Calculated properties

Na4ZnPBr3 in P63/mmc, gap: HSE06, wavelength: 589, thickness: 500 / r2SCAN with independent particles and HSE06's gap / polarization anisotropy of the absorption onset: 2.12 eV / α(589 nm): 0.00 per μm / theoretical maximum solar cell efficiency for a film 500 nm thick: 16.1 % / independent-particle electronic dielectric constant: 4.15
PaRh2P2 in P-3m1 / PBEsol, at 300 K with vibrations / PBEsol volume at 300 K including vibrational effects: 16.89 A^3/atom
As8O13 in Pmn21 / r2SCAN+D4 / volumetric mass density: 4.01 g/cm³ / signed distance to the hull of all other phases (positive above): 22 meV per atom
CsAc2CuTeS3 in Cmcm / r2SCAN meta-GGA / enthalpy of formation: -1.83 eV per atom
MoO2F2 in Cc / r2SCAN meta-GGA / V/N: 15.3 A^3/atom
actinium(III) chloride in P63/m / r2SCANh / V/N: 29.3 A^3/atom [experiment: volume 28.74 Å³/atom (diffraction)]
RaCuP in P63/mmc / r2SCAN+rVV10 / net spin moment: 0.00 Bohr magnetons per atom
YThSb2 in R-3m / r2SCAN meta-GGA / enthalpy of formation: -1.25 eV per atom
ordered Ba2CdSb0.5As1.5 in Cm / r2SCAN+rVV10 / DOS effective mass of electrons mde: 0.19 m_0 / effective electron mass mn* in the direction of lowest mass: 0.18 m_0 / largest principal value of the conduction-band effective mass tensor: 0.25 m_0 / interband spacing to the next-higher band at the electron band edge: 0.73 eV / density of states effective mass of holes mdh: 0.48 m_0 / smallest principal effective mass of holes: 0.20 m_0
hexagonal indium zinc sulfide in P3m1 / r2SCAN meta-GGA / calculated Eg: 0.49 eV [experiment: ZnIn2S4 (hexagonal, P63mc): optical gap 2.44 eV (powder, hydrothermal flower-like particles about 1 um across, approximate value, UV-vis diffuse reflectance)]
NaLiPd in Pnma / r2SCAN, from the optical spectrum / plasma frequency ωp of the free electrons: 2.88 eV
BaSbO2Cl in Cmcm / r2SCAN+rVV10 / V/N: 20.6 A^3/atom [experiment: volume 20.63 Å³/atom (diffraction)]